c-BN | HSE06@PBE | calculated bandgap: 5.85 eV; vs lab value: band gap 6.0 eV (cubic)
antifluorite Li2Se, +2% biaxial strain in (111), no Poisson relaxation | GW (G0W0 from PBE) | calculated minimum direct band gap: 4.851 eV
SnSi3 (R3m) | SCAN | enthalpy of formation: 0.17 eV atom⁻¹
ZnGeN2 (R-3m) | PET-OMat-S (machine-learned potential) | second-order elastic constant C44: 23.35 GPa | Hill-averaged Poisson ratio: 0.341 | vL (polycrystal): 6.378 km s⁻¹ | S-wave velocity of the polycrystalline material: 3.132 km s⁻¹ | Debye temperature from elastic constants: 488.4 K
zinc-blende AlP (F-43m), uniaxial strain ∥ [001]: +2% | GFN1-xTB (tight binding) | V/N: 21.7 Å3/atom
alpha-Cr | PBEsol | Hill-averaged Poisson ratio: 0.297 | vL (polycrystal): 7.709 km s⁻¹ | S-wave velocity of the polycrystalline material: 4.143 km s⁻¹ | Debye temperature from elastic constants: 616.9 K; vs lab value: Poisson's ratio 0.21 (isotropic), longitudinal speed of sound 6.608 km/s (polycrystal, 293 K), transverse speed of sound 4005 m/s (293 K), Debye temperature 630 K (calorimetric, low-temperature limit)
ZnCdSe2 (P-4m2) | Stillinger-Weber (force field) | V/N: 25.1 Å3/atom
ScNaSe2 (R-3m) | PBE | reciprocal of the direction-averaged inverse hole effective mass: 0.378 m0